First-principles data

DyCu2Ga2 in I4/mmm | PBEsol+SOC | net magnetic moment 0.95 μB per atom
CoLaPtSi2 in P4/nmm, spins ferromagnetic | OFR2 | net magnetic moment 0.09 μB per atom
MgLa2VO6 in R-3 | DFT (r2SCAN) | net magnetic moment 0.10 μB per atom
CrB-type BMn, +1% biaxial strain in the (001) plane | hybrid DFT (HSE06) | net magnetic moment 1.28 μB per atom [lab value: unstrained BMn (Cmcm): saturation moment per atom 0.77 μB (10 K, vibrating-sample magnetometry)]
CrRh2S4 in Fd-3m | DFT (r2SCAN) | net magnetic moment 0.00 μB per atom
Fe3Mn2Ni3Pt2 in P4/mmm | DFT-PBEsol (remark: doubtful) | net magnetic moment 0.46 μB per atom
CoPd2Cu4 in R3m, on the lattice of CoPd2Ni4 | DFT-PBEsol | net magnetic moment 0.25 μB per atom
MnRu in Imma | DFT (r2SCAN) | net magnetic moment 1.82 μB per atom
Co3GeNi3Si5 in Pmm2, -1.5% biaxial strain in the (001) plane, other dimensions held | DFT (r2SCAN) | net magnetic moment 0.13 μB per atom
Cu8Ga4Mn2ScTi in I4/mmm | DFT-PBEsol | net magnetic moment 0.47 μB per atom
B2Mn5 in C2/c, +2% uniaxial strain along [010] | DFT (r2SCAN) | net magnetic moment 2.21 μB per atom
Ti2Co7 in Fmmm | BEEF-vdW | net magnetic moment 0.87 μB per atom